Simulation summary

V7TlO12 (C2/m) was studied in PBE+U, where its cell parameter a equals 10.49 angstrom, its b equals 7.636 angstrom, its c equals 7.576 angstrom and its cell angle beta (conventional cell) equals 133.6 degrees.

ordered Hf0.25Ti0.75O2 (Cmmm) was studied in GLLB-SC (remark: doubtful), where its m_e* equals 1.13 m₀.

Within SevenNet-0 (machine-learned potential), K2TaNbS6 (Pmm2) (remark: doubtful: it relaxed to a cell whose proportions differ from the given one's by over 8%) is found to have an E_f of -1.04 eV atom⁻¹.

In4Ga2P3As3 (Cm) was studied in DFT (r2SCAN), where its E_f equals -0.40 eV atom⁻¹.

NiAl2 (Cmcm) was studied in DFT (PBEsol), where its ρ equals 4.753 g/cc, its average nearest-neighbour interatomic distance equals 2.515 angstrom, its cell parameter a equals 3.478 angstrom, its b equals 11.62 angstrom, its c equals 3.896 angstrom and its mean distance between the nickel site and the 12 closest atoms equals 2.658 angstrom.

ordered In0.5Al0.5N (P3m1) was studied in DFT (PBE), where its lowest q = 0 optical phonon frequency ν_opt (minus sign if imaginary) equals 144.3 cm-1.

L12 MnNi3 ((111)-plane biaxial strain: +0.5%) was studied in MEAM (force field), where its total energy per atom referenced to zero strain equals 0.563 meV atom⁻¹ and its half-trace of the in-plane stress tensor (compression negative) equals 1.579 GPa.

Within DFT (r2SCAN), tetragonal TaRu ((001)-plane biaxial strain: -1%) is found to have a calculated bandgap energy of 0.00 eV.

ordered Na0.5Li0.5S (P3m1) was studied in TPSS (remark: doubtful), where its m_h* (harmonic average over directions) equals 0.943 m₀.

SrPbTi2O6 (Pmm2) was studied in DFT (r2SCAN) (remark: doubtful), where its m_h* (harmonic average over directions) equals 1.432 m₀.

Within MACE-MPA-0 (machine-learned potential), Cd4Sn3Pb (I-42m) is found to have a V/N of 27.7 Å³/atom.

Al3PSb2 (Imm2) was studied in DFT (LDA), where its E_f equals -0.27 eV atom⁻¹.

Measurements on Sc (P63/mmc) at ambient pressure find a volume of 25.00 Å³/atom (diffraction). Within DFT (PBE), hcp Sc (at 6 gigapascals) is found to have a V/N of 22.4 Å³/atom.

Within DFT (r2SCAN), a two-dimensional (2D) nanosheet of NbSSe (+0.5% in-plane biaxial strain) is found to have an average DOS within approximately ±0.2 eV of the Fermi level of 0.939 states/eV per atom, a total energy per atom referenced to zero strain of 0.822 meV atom⁻¹ and a mean in-plane stress (σ_xx + σ_yy)/2 (negative in compression) of 0.687 N/m.

PtPb2 (P-3m1) was studied in DFT (LDA), where its C13 equals 56.48 GPa, its C33 equals 91.18 GPa, its C44 equals 25.16 GPa, its polycrystalline Poisson's ratio ν (Hill average) equals 0.386, its polycrystalline longitudinal elastic wave velocity v_l equals 2.465 km/s and its shear sound speed (polycrystalline) equals 1.061 km/s.

Within DFT (PBEsol), ordered Ta5Ge1.5Si1.5 (Fmm2) is found to have an average DOS within approximately ±0.4 eV of the Fermi level of 0.376 states/eV per atom.

ScBi2GaO6 (R-3) ((0001)-plane biaxial strain: -3%) was studied in DFT (PBEsol), where its m_e* equals 0.42 m₀.

ZrSSe (P3m1) (ε_[11-20] = +1.2%, uniaxial) was studied in GFN1-xTB (tight binding) (remark: doubtful: it relaxed to a cell whose proportions differ from the given one's by over 8%), where its lowest q = 0 optical phonon frequency ν_opt (minus sign if imaginary) equals 120.6 cm-1.

As measured, unstrained Li3VO4 (Pmn21) has an optical gap of 3.87 eV (single crystal, UV-visible transmission edge). gamma-Li3VO4 (ε_[001] = -3%, uniaxial) was studied in B3LYP, where its calculated bandgap energy equals 5.78 eV.

Within r2SCAN+rVV10, VSn2S6 (P-3m1) (ε_[0001] = +3%, uniaxial) is found to have an average DOS within approximately ±0.2 eV of the Fermi level of 0.263 states/eV per atom, a DOS spin polarization near E_F of 95.53 % and a maximum local spin moment of 1.330 μB.

KSbO2 (R-3m) was studied in MACE-MPA-0 (machine-learned potential), where its E_f equals -1.35 eV atom⁻¹.

Experimentally, Ag2CO3 (monoclinic, P21/m) has a band gap of 2.36 eV (powder, UV-vis diffuse reflectance). Ag2CO3 (C2/m) was studied in PBE+D3, where its calculated bandgap energy equals 0.44 eV.

When InSb (F-43m) is measured, the Vickers hardness is 2.2 GPa (sphalerite, 50 g load), the longitudinal speed of sound is 3.8 km/s, the transverse speed of sound is 1.91 km/s (293 K) and the Debye temperature is 203 K. Within DFT (PBE), zinc-blende InSb (F-43m) is found to have a Vickers hardness (empirical model) of 2.902 GPa, a polycrystalline longitudinal elastic wave velocity v_l of 3.404 km/s, a shear sound speed (polycrystalline) of 1.890 km/s and an elastic-constant Debye temperature T_D of 188.9 K.

CdZn2Te3 (I-4m2) was studied in Stillinger-Weber (force field), where its lowest q = 0 optical phonon frequency ν_opt (minus sign if imaginary) equals 60.83 cm-1.

Within DFT (LDA), SrTaNb2O6 (Amm2) is found to have a ρ of 7.432 g/cc, an average nearest-neighbour interatomic distance of 2.029 angstrom, a cell parameter a of 2.898 angstrom, a b of 11.63 angstrom, a c of 7.293 angstrom and a mean distance between the strontium site and the 12 closest atoms of 2.789 angstrom.

Within PBE+D3(BJ), Bi4AsTe4Cl (C2/m) (biaxially strained by -3% in the (100) plane, cell otherwise fixed) is found to have a calculated bandgap energy of 0.00 eV.

Within DFT (PBE), Mg3Pt3As4 (P-43m) is found to have an average DOS within approximately ±0.2 eV of the Fermi level of 0.522 states/eV per atom.

ordered Sc0.5Al0.5N (P4/mmm) ((100)-plane biaxial strain: +3%) was studied in PW91 (remark: doubtful), where its average ε_∞ equals 9.582 and its directionally averaged long-wavelength refractive index equals 3.095.

Measurements on unstrained SiC (8-layer polytype, P63mc) find a volume of 10.34 Å³/atom (diffraction). 8H-SiC ((0001)-plane biaxial strain: +0.8%) was studied in DFT (PBE), where its V/N equals 10.7 Å³/atom.

ThOs2Si2 (I4/mmm) was studied in DFT (PBEsol), where its average DOS within approximately ±0.2 eV of the Fermi level equals 0.531 states/eV per atom.

In2GaP3 (I-4m2) was studied in PBEsol+D3, where its calculated bandgap energy equals 0.86 eV.

When NiTa2 (I4/mcm) is measured, the volume is 15.69 Å³/atom (diffraction). Within EAM (force field), NiTa2 (Fm-3m) is found to have a V/N of 16.7 Å³/atom.